crystal; symmetry; system; theory; remark; result; measured
monoclinic WZnO4; -; Cu_Zn center, 1 in 4; DFT-PBEsol; doubtful: it includes the strain energy of another functional's geometry; substitutional energy 2.38 eV; -
Au2Mn; I4/mmm, tetragonal; Ag_Au center, 1 in 18; DFT (r2SCAN); -; "DOS within ~0.4 eV of E_F 0.327 states/eV per atom; spin polarization near the Fermi level -9.60 %; cell spin magnetic moment 38.03 μB; largest on-site spin moment 4.169 μB"; -
rutile VO2; -; (100) facet, 11.3 Å film; DFT-PBEsol; -; magnetic moment 0.33 μB/atom; -
α-GeSe; Pnma; sheet, 2 layers; r2SCAN+rVV10; -; conduction band minimum below the vacuum level 3.62 eV; GeSe (Pnma): electron affinity 4.27 eV (ionisation energy less the band gap)
PbCdSSe; R3m; (11-20) surface, 6.3 Å film; BLYP; -; VBM depth below vacuum 5.05 eV; -
Ge; -; -; PET-OMat-S (machine-learned potential); -; incompressibility 56 GPa; bulk modulus 77 GPa (298 K)
B27 TiSi; -; (001) facet, 4.9 Å film; DFT-PBE; -; DOS within ~0.2 eV of E_F 1.167 states/eV per atom; -
delta-TiH2; Fm-3m; (111) surface, 12.8 Å film; DFT-PBEsol; doubtful: it includes the strain energy of another functional's geometry; surface energy σ 1.59 J/m^2; -
TiLi3NaSe4; P-43m, cubic; -; DFT (LDA); -; m_e* 1.59 mₑ; -
Pd6Ba3P3Sb2As; Cm, monoclinic; -; LAK; -; DOS within ~0.4 eV of E_F 0.334 states/eV per atom; -
Hf2Pb4Sb2O13; Imm2, orthorhombic; -; DFT-PBEsol; -; cell volume per atom 14.3 Å^3/atom; -
willemite-II Si3N4; I-43d; C substituting for N, 1 in 16; rSCAN; doubtful; cell spin magnetic moment 1 μB; -
D022-Ga3Ti; -; (100) facet, 5.7 Å film; DFT-PBEsol; -; DOS within ~0.2 eV of E_F 0.808 states/eV per atom; -
HfS3; P2_1/m, monoclinic; -; optB86b-vdW; -; computed energy band gap 1.02 eV; band gap 2.45 eV (monoclinic P2_1/m, single crystal, UV-VIS absorption)
Al2GeSiO7; Cm, monoclinic; (010) facet, 3.9 Å film; DFT-PBEsol; -; VBM depth below vacuum 5.73 eV; -
Al2PAs; R3m; neutral As vacancy, under +1.2% of biaxial strain in the (0001) plane ({111} on the underlying cubic axes), 52-atom cell; PBEsol0; doubtful; "computed largest gap near E_F 1.494 eV; computed ε(lowest unoccupied) − ε(highest occupied) 1.494 eV"; -
PdNi; -; (110) film, about 8 Å thick ({100} on the underlying cubic axes), with Cu for the outermost Ni; DFT-PBEsol; -; electron work function 5.01 eV; -
W2NbTa; P2/m, monoclinic; Zr_Ta center, 12.5% Zr; LAK; -; DOS within ~0.4 eV of E_F 0.694 states/eV per atom; -
AlGaLi2Te4; I-4, tetragonal; V_Al[0] center, 32-atom cell; PBE+D3(BJ); -; largest on-site spin moment 0.469 μB; -
Zn2CdMgO4; P3m1, trigonal; -; DFT (LDA); doubtful; static dielectric constant κ 9.6; -
WNb2TaO8; Cmm2, orthorhombic; (010) facet, 10.5 Å film; DFT-PBEsol; -; surface energy σ 1.29 J/m^2; -
HfOTe; P3m1, trigonal; -; r2SCAN+rVV10; doubtful: the average over energy may be far from the value at the Fermi level itself, and can even change the other way; DOS within ~0.4 eV of E_F 0.328 states/eV per atom; -
WSSe; -; V_S[0] center in a sheet, 36-atom cell; DFT-PBE; doubtful; VBM depth below vacuum 5.71 eV; -
Ga2AlLi3O6; C2/m, monoclinic; -; PBE+D3(BJ); -; computed energy band gap 1.85 eV; -